Simulation summary

[PW91] Pb₂SbBr (P4/mmm), with the lattice vectors of Pb₂SbCl: DOS within ~0.2 eV of EF = 0.256 states/eV per atom
[PBE] VNbN₂ (Pmm2): DOS within ~0.2 eV of EF = 0.133 states/eV per atom
[PBEsol] TaNbP2 (Pmm2), +0.5% uniaxial strain along [100]: longest P bond length in the first coordination shell = 2.523 Å, average transverse strain = -0.132 %
[PBE] Hf₂ZrS₂Se₄, isolated sheet, in-plane εxx = εyy = +2%: electron affinity χ = 5.0 eV
[PET-OMat-S (machine-learned potential)] barium nickel fluoride (BaNiF₄) (Cmc2₁), [100] axis strained uniaxially by +1.5%: strain energy = 0.933 meV per atom, uniaxial stress σ (positive in tension) = 1.294 GPa
[LDA] In2TeSe (P63mc): G_Hill = 13.42 GPa, Young's modulus (Voigt–Reuss–Hill average) = 34.52 GPa, C11 = 61.62 GPa, C12 = 19.51 GPa, C13 = 13.45 GPa, C33 = 35.80 GPa
[r2SCAN] HfNbGe2 (R-3m): E_form = -0.4 eV atom⁻¹
[rSCAN] KNbO3 (Amm2), +2.25% shear strain between [100] and [010]: strain energy = 1.839 meV per atom, shearing stress = 2.142 GPa
[PBEsol] PbZn₄Se₅ (R3m): V/N = 25 Å3/atom
[PW91] Sr₂NbTiO₆ (P4/mmm), under biaxial strain of -1% in the (001) plane: DOS within ~0.2 eV of EF = 0.207 states/eV per atom
[r2SCAN] ordered In₀.₇₅Al₀.₂₅As (P1), ordered, space group Cm, 42% unlike pairs: lattice parameter along the a axis = 4.238 Å, lattice parameter b = 7.342 Å, lattice parameter c = 7.347 Å, mass per unit volume = 5.170 g cm⁻³, mean nearest-neighbour distance = 2.547 Å
[PBEsol] GeSi2 (Cm), +0.75% biaxial strain in the (001) plane: longest Ge bond length in the first coordination shell = 2.450 Å, strain perpendicular to the (001) plane = -0.541 %
[PBEsol+D3] Mg₂CdZn₃O₆ (P3m1), under biaxial strain of +2% in the (112̄0) plane: electron band mass = 0.23 mₑ
[PBE] SrPSe₃ (P2₁/c), under biaxial strain of -0.75% in the (001) plane: calculated band gap = 2.1 eV
[PBE] NbMoO₄ (Cmmm): V/N = 12 Å3/atom
[PBEsol] Ta2ReMoP4 (P3m1): E_form = -0.7 eV atom⁻¹
[r2SCAN] tetragonal rutile tin dioxide: V/N = 12 Å3/atom [expt.: volume 11.92 Å³/atom (diffraction)]
[revTPSS] HfTaNb₂N₄ (P2/m), under 2.5 GPa pressure: DOS within ~0.2 eV of EF = 0.389 states/eV per atom
[PBEsol] fluorite titanium dioxide: bulk modulus = 272 GPa [expt.: TiO2 (rutile, P42/mnm): bulk modulus 222 GPa (isothermal, K' fixed at 4, high-pressure compression)]
[PBE] Ni3TeO6-type ScMn₂SbO₆ (remark: not the ground state): V/N = 12 Å3/atom
[r2SCAN+rVV10] Mo2SSe3 (P-3m1), P-3m1 order with 5% unlike pairs: relative energy vs. P3m1 ordering = 1.112 meV per atom
[LDA] YCo₅ (P6/mmm): DOS within ~0.2 eV of EF = 1.736 states/eV per atom, spin polarization near EF = -65.19 %, maximum atom-resolved spin moment = 1.377 μB [expt.: ordered moment 1.72 μB (CaCu5 type, for Co, 3g site, neutron diffraction)]
[r2SCAN] orthorhombic magnesium silicon nitride (Pna2₁), with the lattice vectors of MnSiN₂: mh* (harmonic average over directions) = 1.458 mₑ
[LDA] Pt₂Al₃ (P3̄m1), under 12 GPa pressure: DOS within ~0.2 eV of EF = 0.162 states/eV per atom
[PBEsol] Y₆NiI₁₀ (P1̄), [001] axis strained uniaxially by +1.5%: longest Y bond length in the first coordination shell = 2.638 Å, average transverse strain = -0.209 %
[LDA] t-tellurium, [112̄0] axis strained uniaxially by +1.6%: V/N = 31 Å3/atom [expt.: unstrained Te (P3121): volume 34.00 Å³/atom (diffraction)]
[PBEsol] SnSiGe2 (R3m), -3% biaxial strain in the (0001) plane: DOS within ~0.2 eV of EF = 0.122 states/eV per atom, strain energy = 21.45 meV per atom, ⟨σ∥⟩ (tension positive) = -4.471 GPa
[LDA] 2H-CuGaO2 (P63/mmc): transverse wave speed cT in a polycrystalline solid = 3.215 km/s, Debye temperature from elastic constants = 489.0 K
[r2SCAN] LaZn (Pm3̄m): DOS within ~0.2 eV of EF = 0.951 states/eV per atom, mean magnitude of the group velocity on the Fermi surface = 4.413 10⁵ m/s
[PBEsol] strontium aluminum niobate (Sr₂AlNbO₆) (P4/mmm): calculated lowest direct bandgap = 1.144 eV
[r2SCAN] NiAl2 (P-3m1), +1.5% biaxial strain in the (0001) plane (remark: doubtful): mean magnitude of the group velocity on the Fermi surface = 6.098 10⁵ m/s
[HSE06@PBE] PbZnSSe (P3m1): calculated band gap = 1.7 eV